Computed values

| Compound | Space group | System | experiment | Method | Remark | Result |
|---|---|---|---|---|---|---|
| reaction Co(Cp)* → Co(cyclo[CCHCHCHCH])* + H* on Co/Si-terminated CoSi(100) precovered with 13.7 Si per nm² | - | cell cross-section 1.17 nm^2 | - | r2SCAN+rVV10//rev-vdW-DF2 | this method puts whole depositions too far uphill; the surface itself rearranges; the layer rearranges into a higher form than its reference, and a lower one may exist; the slab's lower magnetic state isn't used | reaction energy (each species adsorbed separately) -0.36 eV |
| ZnLi₂Si | P6₃/mmc | - | a = 4.246, c = 8.224 Å (X-ray diffraction) | r2SCAN | - | lattice constant a 4.187 Å; lattice constant c 8.228 Å |
| amorphous phase of In-Ga-Zn-O with 1:1:4 cation stoichiometry | - | O atom (bonded to 1 In and 3 Zn at 1.95 to 2.12 Å), pristine structure from quench run 3 | - | LAK on r2SCAN geometries | such values missed their lab check; a learned potential made the glass | quadrupole coupling C_Q of ¹⁷O 1.37 MHz |
| amorphous In-Ga-O with In:Ga = 1:2 | - | O atom (of those within 4 Å) whose 1s level changes most at an O vacancy holding one H (charge +1) | - | r2SCAN | such values missed their lab check; a learned potential made the glass; some sites include a lasting rearrangement of the glass | size of the quadrupole coupling C_Q of ¹⁷O (mean over 6 sites) 5.45 MHz; size of the quadrupole coupling C_Q of ¹⁷O (lowest of 6 sites) 3.27 MHz; size of the quadrupole coupling C_Q of ¹⁷O (highest of 6 sites) 6.72 MHz; scatter (1σ) of the size of the quadrupole coupling C_Q of ¹⁷O (over 6 sites) 1.19 MHz |
| one H substituting for O in amorphous In-Ga-Zn oxide (In:Ga:Zn = 2:3:1) | - | site average, E_F at the conduction-band edge, referenced to ½O₂ and ½H₂ | - | r2SCAN | a learned potential made the glass; not checked against measurements; some of its traps are shallow in r2SCAN, and may ionise in a larger cell | formation energy (charge -1) 4.82 eV |
| amorphous SiO₂ surface with 4.1 OH groups per nm² | - | band of the antisymmetric Si-O stretch of O bonded to two Si (one mode per cell) at the reacting site after the step O-SiHCl2* + H2O → O-SiHCl(OH)* + HCl (earlier: SiHCl3 binds at O-H and loses Cl as HCl), supercell cross-section 1.5 nm² | - | rev-vdW-DF2 | such values missed their lab check in r2SCAN+rVV10; one small patch, and a learned potential made the glass; the product may have lower forms | harmonic wavenumber 1073 cm-1 |
| the reaction Ti(N(CH3)2)2(NH2)Cl* → Ti(N(CH3)2)2(HCl)(NH)* on N/Ti-terminated TiN(100) | - | - | - | harmonic transition-state theory on rev-vdW-DF2 | this method missed its lab check on barriers | log10 of the forward rate constant in s⁻¹ (200 °C) -9.6; log10 of the forward rate constant in s⁻¹ (300 °C) -5.2; log10 of the forward rate constant in s⁻¹ (400 °C) -2.0; log10 of the backward rate constant in s⁻¹ (300 °C) 12.9 |
| gas-phase reaction Si(CH3)3(NHSi(CH3)3) + Si(OH)(NH2)3 → Si(CH3)3(OSi(NH2)3) + Si(CH3)3(NH2) | - | second reactant: a molecular model of a silanol on nitride; surface modeled: silicon nitride | - | transition-state theory with Eckart tunneling on r2SCAN-D4//ωB97X-D3(BJ) | not checked against measurements | log10 of the rate constant in cm³ molecule⁻¹ s⁻¹ (100 °C, high-pressure limit) -29.1; log10 of the rate constant in cm³ molecule⁻¹ s⁻¹ (200 °C, high-pressure limit) -26.6; log10 of the rate constant in cm³ molecule⁻¹ s⁻¹ (300 °C, high-pressure limit) -25.0; log10 of the rate constant in cm³ molecule⁻¹ s⁻¹ (400 °C, high-pressure limit) -23.9 |